MgO (P42/mnm) | rigid-ion Morse (force field) | volume: 12.6 A^3/atom; vs observed: MgO (Fm-3m): volume 9.28 Å³/atom (77 K, diffraction)
ε-FeSi-type NiSi | MACE-MPA-0 (machine-learned potential) | volume: 11.2 A^3/atom; vs observed: NiSi (Pnma): volume 12.10 Å³/atom (diffraction)